First-principles data

trigonal MoWSe2Te2 (space group P3m1) by optB88-vdW → volume 24.1 Å³ per atom
rhombohedral GaInZn3O6 (space group R3m), +3% uniaxial strain along [0001], other dimensions held by PBE → mean electron effective mass 0.15 electron masses [lab value: unstrained GaInZn3O6 (R-3m): electron mass = 0.2 m_e (Seebeck coefficient against carrier density)]
hexagonal CoRh (space group P-6m2), +1% biaxial strain in the (0001) plane by PET-OMat-S (machine-learned potential) → energy relative to the unstrained cell 2.687 meV/atom, mean in-plane stress, positive in tension 3.289 GPa
orthorhombic Ni5Pt (space group Pmmm), -2% uniaxial strain along [001] by PBE → density of states within about 0.2 eV of the Fermi level 1.614 states/eV per atom, spin polarisation near the Fermi level -75.04 %, largest spin moment on one atom 0.691 μB, energy relative to the unstrained cell 3.662 meV/atom, uniaxial stress, positive in tension -5.144 GPa
trigonal ordered Sn0.5Si0.5C (space group P3m1) by PBEsol → volume 13.1 Å³ per atom
Al4PSb2As (space group Pmm2), at 8 GPa by PBE (remark: without LO-TO splitting) → highest zone-center phonon frequency 434 cm⁻¹
tetragonal Co6NbTi (space group P4/mmm) by LDA → calculated band gap 0.00 eV
rhombohedral GaAs (space group R-3m) by GFN1-xTB (tight binding) → transverse speed of sound in a polycrystal 2.327 km/s, elastic Debye temperature 262.3 K [lab value: GaAs (F-43m): transverse speed of sound = 3.35 km/s (300 K); GaAs (cubic, F-43m): Debye temperature = 345 K (300 K)]
Pb2ZrTiO6 (space group Pmm2) by PBE → lattice constant a 4.034 Å, lattice constant b 7.987 Å, lattice constant c 4.452 Å, density 7.519 g/cm³, mean distance to the nearest neighbour 2.044 Å, shortest distance from Pb to another atom 2.488 Å
rhombohedral ordered Cd0.6Zn0.4Se (space group R3m), +1.5% biaxial strain in the (11-20) plane by r2SCAN → volume 26.8 Å³ per atom
trigonal PtSn2S5Se (space group P3m1), +1% uniaxial strain along [0001], other dimensions held by PBE+D3(BJ) → mean electron effective mass 0.38 electron masses
orthorhombic Fe2Li2F7 (space group Imm2) by r2SCAN → net magnetic moment 0.05 μB per atom
CdHgPCl (space group Pmm2), -1.2% biaxial strain in the (010) plane by PBE+D3(BJ) → energy relative to the unstrained cell 1.598 meV/atom, mean in-plane stress, positive in tension -0.786 GPa
hexagonal TaSc2AsN4 (space group P-6m2) by PET-MAD-S 1.6 (machine-learned potential) (remark: without LO-TO splitting) → highest zone-center phonon frequency 686 cm⁻¹
tetragonal Ni2BaAs2 (space group I4/mmm), at 20 GPa by PBE → density of states within about 0.2 eV of the Fermi level 0.525 states/eV per atom
rhombohedral Zn2Cd2MgS5 (space group R3m), at 6 GPa by PET-OMat-S (machine-learned potential) → volume 21.2 Å³ per atom